Computed values

rock-salt AsEr / DFT (PBEsol) (remark: not the ground state) / average volume per atom: 23.4 Å³ per atom [experimental value: volume = 23.54 Å³/atom (diffraction)]
NiPd (R-3m) / DFT (r2SCAN) / average volume per atom: 13.1 Å³ per atom
Cd13Fe (C2/m), uniaxially strained by -3% along [010] / DFT (PBEsol) / average volume per atom: 19.9 Å³ per atom
Mn2GaAl2Pb (P4mm) / PET-OMat-S (machine-learned potential) / average volume per atom: 17.0 Å³ per atom